DFT results

revTPSS predicts that tetragonal Fe₂InSe₂ in I4/mmm has a magnetic moment per atom of 1.1 Bohr magnetons per atom.
PBE0-1/3 predicts that triclinic MgCdZnSe₂S in P1 (P1 ordering, 50% unlike pairs) (remark: doubtful: it includes the strain energy of another functional's geometry) has an E − E(C2 ordering) of 0.104 meV atom⁻¹.
HSE06 gives orthorhombic Ca₃PbSe₄ in Imma a formation energy per atom of -1.8 eV/atom.
r2SCAN gives URuGa in P-62m (+0.75% uniaxial strain along [0001]) a magnetic moment per atom of 0.7 Bohr magnetons per atom.
PBEsol predicts that Hf2CoPd9 in P4/mmm has a formation energy per atom of -0.6 eV/atom.
r2SCAN gives monoclinic InB₃N₄ in Cm a volume of 10 A^3/atom.
evGW0@r2SCAN predicts that triclinic Fe₃AlInSi₃ in P1̄ (under biaxial strain of -2% in the (001) plane) (remark: doubtful) has a calculated minimum direct band gap of 0.815 eV.
r2SCAN predicts that monoclinic CdAsP in C2 (under 1 GPa) has a density of states N(E) averaged over approximately E_F ± 0.2 eV of 0.292 states/eV per atom.
HSE06 predicts that orthorhombic B₈P₆SbAs in Amm2 (uniaxial [001] strain of -2.4%) has a volume of 12 A^3/atom.
PBEsol predicts that hexagonal chromium(II) sulfide in P6₃/mmc has a volume of 13 A^3/atom. In the lab, it shows a volume of 14.81 Å³/atom (diffraction).
r2SCAN gives orthorhombic Ba₇Al₃O₂ in Cmmm a softest optical mode frequency at q = 0 (negative if unstable) of 16.79 1/cm.
r2SCAN+D3(BJ) gives wurtzite-derived orthorhombic zinc tin nitride in Pna2₁ a structural energy difference relative to the R3m form of -121.0 meV atom⁻¹.
PBEsol predicts that β-W-type Nb₃In (uniaxial [110] strain of -0.75%) has a density of states N(E) averaged over approximately E_F ± 0.2 eV of 1.493 states/eV per atom, an E(ε) − E(0) of -1.059 meV atom⁻¹ and a uniaxial stress (+ tensile, − compressive) of 0.971 GPa.
PBEsol predicts that tetragonal CoAg₂Cu₂ in I4/mmm (biaxially strained by +2% in the (001) plane, cell otherwise fixed) has an average nearest-neighbor distance of 2.573 Å, a shortest center-to-vertex distance in the Cu coordination polyhedron of 2.472 Å and a first-shell Cu bond distance (max.) of 3.000 Å.
MACE-MPA-0 (machine-learned potential) gives orthorhombic RuCu₂ in Cmcm a softest optical mode frequency at q = 0 (negative if unstable) of 112.4 1/cm.
WC predicts that cubic Cu₂MnGa in Fm3̄m has a magnetic moment per atom of 0.9 Bohr magnetons per atom.